Calculated properties

tetragonal RuNiAl3 in I4mm
functional: PBE
cell parameter a: 3.088 Å
c lattice constant: 14.04 Å
ρ_calc: 5.969 g/cm³
mean NN distance: 2.535 Å
smallest first-neighbour distance of nickel: 2.495 Å
longest Ni bond length in the first coordination shell: 3.088 Å

Bi2Sr2CaCu2O8 in I4/mmm, at 3 GPa
functional: PBE+D3(BJ)
cell parameter a: 3.699 Å
c lattice constant: 30.42 Å
ρ_calc: 7.090 g/cm³
mean NN distance: 2.144 Å
smallest first-neighbour distance of bismuth: 2.055 Å
longest Bi bond length in the first coordination shell: 2.055 Å
measured: Bi2Sr2CaCu2O8 (2212, I4/mmm) at ambient pressure: density = 6.4 g/cm³; Bi2Sr2CaCu2O8 (I4/mmm) at ambient pressure: a = 3.8, c = 30.8 Å

orthorhombic W3Re in Immm
functional: PBEsol
lowest zone-centre optic mode frequency (negative when imaginary): 104.8 cm^-1

Zn3P2 in Ia-3, +3% biaxial strain in the (001) plane
functional: PBE
cell volume per atom: 19.4 Å³/atom
measured: unstrained Zn3P2 (P42/nmc): volume = 18.59 Å³/atom (diffraction)

rhombohedral Ga2PBr in R3m
functional: rev-vdW-DF2
cell volume per atom: 26.5 Å³/atom

rhombohedral Ti3V2N5 in R-3m
functional: PBEsol
cell volume per atom: 8.9 Å³/atom

tetragonal ScAgSn2O6 in I-42m
functional: PBEsol
CBM effective mass: 0.30 mₑ

L12 LuAl3, ε_biax = +2% in the (001) plane, all other strains zero
functional: PBEsol
DOS near E_F (about ±0.2 eV): 0.364 states/eV per atom
strain energy per atom: 8.616 meV atom⁻¹
mean in-plane stress (negative in compression): 3.800 GPa